First-principles data

| Compound | Space group | System | Theory | Remark | Highest optical phonon frequency at Γ [cm^-1] | expt. |
|---|---|---|---|---|---|---|
| monoclinic CaV2O6 | C2/m, No. 12 | uniaxial strain ε = -0.5% along [001] | r²SCAN | without LO-TO splitting | 1002 | unstrained CaV2O6 (C2/m): highest zone-centre phonon = 958 cm⁻¹ (powder, Raman spectroscopy) |
| PbMg4Te2Se3 | Cm | - | HSE06 | without LO-TO splitting | 293 | - |
| rhombohedral HgZn5S4Te2 | R3, No. 146 | shear strain of +4.5% between the [11-20] and [0001] directions | PET-OMAD-S (machine-learned potential) | without LO-TO splitting | 317 | - |
| monoclinic SrSnSe2 | Cm, No. 8 | - | GGA-PBEsol | without LO-TO splitting | 167 | - |
| tetragonal HfTiHg | P4/nmm, No. 129 | - | PET-OMAD-S (machine-learned potential) | without LO-TO splitting | 240 | - |
| Cd2MnSe3 | P63mc | on the lattice of Cd2MnS3 | r²SCAN | without LO-TO splitting | 274 | - |
| tetragonal PdSi2 | I4/mcm, No. 140 | - | HSEsol | without LO-TO splitting | 409 | - |
| L21 CrCo2Al | - | (001) biaxial strain, ε = +1% | GGA-PBEsol | without LO-TO splitting | 363 | - |